Within DFT (r2SCAN), Ru5Ir in #38 (lattice fixed to that of Fe5Ir) is found to have a density of states N(E) averaged over approximately EF ± 0.2 eV of 0.503 states/eV per atom.
Within DFT-PBEsol, GdZn2SiGe in #129 is found to have a total magnetic moment per atom of 1.4 Bohr magnetons per atom.
Within DFT (r2SCAN), Zr2Ti2B3 in #12 is found to have an average of the 6 shortest interatomic distances from the B site of 2.343 Å.
MnAu14Sn in P4/mmm was studied in hybrid DFT (HSE06) (remark: doubtful: it includes the strain energy of another functional's geometry), where its formation energy from the elements equals -0.1 eV per atom.
ReCo3 in #194 was studied in SevenNet-0 (machine-learned potential), where its formation energy from the elements equals 0.0 eV per atom.
C2H2N6O4 in #14 was studied in rVV10, where its softest optical mode frequency at q = 0 (negative if unstable) equals 36.93 cm⁻¹.
Within r2SCAN+rVV10, nickel diselenide in #164 is found to have a volume of 18 Å³ per atom. Measurements on NiSe2 (Pa-3) find a volume of 17.65 Å³/atom (diffraction).
Hf6NiGa2 in #189 (uniaxial [0001] strain of -0.5%) was studied in SOGGA, where its density of states N(E) averaged over approximately EF ± 0.2 eV equals 1.007 states/eV per atom and its axial stress under uniaxial loading (tensile positive) equals -0.844 GPa.